Simulation summary

With PET-OMat-S (machine-learned potential), we obtain for FePdPt₂ [Pmmm] a cell volume per atom of 14.2 Å³/atom. With TPSS, we obtain for Al₃B₃N₅P [P3m1] (remark: doubtful: it includes the strain energy of another functional's geometry) an enthalpy of formation of -0.33 eV/atom. With r²SCANh, we obtain for alpha-MoO3 [Pnma] a computed minimum direct band gap of 3.798 eV. Experiment gives MoO3 (orthorhombic alpha-MoO3, Pnma) a smallest direct gap of 3.2 eV (nanostructure, diffuse reflectance spectroscopy). Calculations on Ca₂In₂O₅ [Pmm2] with DFT-PBE (remark: doubtful) yield a hole conductivity effective mass (directional harmonic mean) of 1.473 m_e. With GW (G₀W₀@PBE), we obtain for Br₃PbRb [Pm3̄m] (at p = 2 GPa) a computed Eg of 1.77 eV. With PBE0@PBE, we obtain for 2H-LiNbS2 [P63/mmc] a computed minimum direct band gap of 2.769 eV. Calculations on CoFe₂Ni₂ [R3m] with vdW-DF yield a net magnetic moment μ of 1.56 μB per atom. Calculations on AsIn₄P₂Sb [R3m] with MACE-MPA-0 (machine-learned potential) yield an elastic constant C44 of 17.57 GPa, a polycrystalline Poisson's ratio ν (Hill average) of 0.330, a Vickers hardness (empirical model) of 3.098 GPa, a polycrystalline longitudinal sound velocity of 4.002 km s⁻¹, a vt (polycrystal) of 2.018 km s⁻¹ and a Debye temperature derived from elastic moduli of 217.8 K. With r²SCAN+rVV10, we obtain for hexagonal GePd₂ [P6̄2m] (under biaxial strain of +3% in the (0001) plane, other dimensions fixed) a density of states N(E) averaged over approximately EF ± 0.2 eV of 0.224 states/eV per atom. With DFT-PBEsol, we obtain for MnO₆Sr₂Ti [P4/mmm] (-1.6% biaxial strain parallel to (001)) (remark: not the ground state) a net magnetic moment μ of 0.30 μB per atom. Calculations on HgMn₂SSe₂ [Imm2] (at the lattice parameters of HgZn₂SSe₂) with DFT-PBE yield a maximum local spin moment of 4.287 μ_B. Calculations on KBiTi2O6 [Fm-3m] (at 8 GPa) with DFT-PBE yield a computed Eg of 1.58 eV. In experiments on K0.5Bi0.5TiO3 (alloy, P4mm) at ambient pressure, the optical gap is 3.01 eV (ceramic, direct-gap Tauc plot, UV-visible Tauc plot).